First-principles data

TaMo7 (P4/mmm)
functional: r2SCAN meta-GGA
lattice parameter a: 4.478 angstrom
c: 6.337 angstrom
theoretical density: 11.14 g cm⁻³
average nearest-neighbour interatomic distance: 2.737 angstrom

Sr2TaNbF14 (Pm), -0.75% biaxial strain in the (001) plane
functional: r2SCAN meta-GGA
computed lowest direct bandgap: 5.480 eV

ZrTa2Ge2Si4 (C222)
functional: r2SCAN+SOC
formation energy per atom: -0.4 eV/atom

Nb3Mo3Ge2Si (P-62m)
functional: r2SCAN+SOC
formation energy per atom: -0.5 eV/atom

Ra2LaMoO6 (Fm-3m), biaxial ε∥ = -1.5%, (001) plane
functional: SCAN+rVV10
average DOS within approximately ±0.2 eV of the Fermi level: 0.390 states/eV per atom
energy difference ΔE with respect to the unstrained lattice: 7.415 meV/atom
half-trace of the in-plane stress tensor (compression negative): -4.822 GPa

beta-cristobalite silica (I-42d)
functional: RS-DDH
computed lowest direct bandgap: 10.21 eV
expt.: SiO2 (P42/mnm): optical gap 8.75 eV (single crystal, 290 K, optical absorption threshold)

alpha-rhombohedral boron
functional: HSE06 hybrid DFT
computed lowest direct bandgap: 2.510 eV
expt.: B (amorphous): smallest direct gap 2.08 eV (298 K, onset of direct absorption, tentative assignment, 0.37 um film, optical absorption)

HfZrPtS6 (Cm)
functional: DD-RSH-CAM
computed electronic band gap: 2.0 eV

CuPS3 (P42/mnm), under uniaxial strain of +1.2% in the [001] direction
functional: r2SCAN+D4
softest optical mode frequency at q = 0 (negative if unstable): 43.50 cm^-1
mean electronic dielectric constant ε∞: 6.722
long-wavelength refractive index n∞ averaged over polarisation directions: 2.593

MgCd2STe2 (I-4m2)
functional: DFT (PBEsol)
θD^el: 178.9 K

Cu2Sb-type MnAlGe (P4/nmm), -2% biaxial strain in the (110) plane
functional: HSE12
remark: doubtful
volume: 16 Å³/atom
expt.: unstrained MnAlGe (P4/nmm): volume 15.15 Å³/atom (diffraction)

ScZnGa5 (P4/mmm)
functional: r2SCAN+SOC
formation energy per atom: -0.2 eV/atom

La3AlO (Pm-3m), +2.25% [110]/[001] shear strain
functional: DFT (PBEsol)
softest optical mode frequency at q = 0 (negative if unstable): 87.90 cm^-1

rock-salt ZrN (Fm-3m), +1.6% biaxial strain in the (110) plane
functional: DFT-LDA
average DOS within approximately ±0.2 eV of the Fermi level: 0.323 states/eV per atom
mean Fermi velocity ⟨vF⟩: 10.22 10⁵ m/s
energy difference ΔE with respect to the unstrained lattice: 8.991 meV/atom
half-trace of the in-plane stress tensor (compression negative): 7.953 GPa

Rb3CrO3F3 (R3)
functional: DFT (PBEsol)
electron band mass: 2.98 m_e

ReFeB2 (Amm2), at the lattice parameters of MnFeB2
functional: MS-B86bl
net magnetic moment μ: 0.4 μ_B/atom